Calculations on Zn4NiY (space group P-6m2) with DFT (r2SCAN) yield a cell parameter a of 5.128 Å, a c-axis lattice parameter of 4.150 Å, a density of 7.188 g/cc and a mean nearest-neighbour (NN) spacing of 2.598 Å.
Calculations on Ni2PdRu (space group P4/mmm) with WC yield a D(E) averaged from about 0.2 eV below to about 0.2 eV above EF of 1.754 states/eV per atom and a mean magnitude of the group velocity on the Fermi surface of 2.562 10⁵ m/s.
Calculations on PdSrO3 (space group C2/m) (+2% biaxial (010) strain at constant perpendicular cell length) with DFT-PBEsol yield an E_strain of 8.156 meV per atom and a mean in-plane stress σ∥ (positive = tensile) of 4.688 GPa.
With r²SCAN-L, we obtain for L10 iron platinum a mean atomic volume of 14.0 Å³ per atom. In the lab, it shows a volume of 13.80 Å³/atom (diffraction).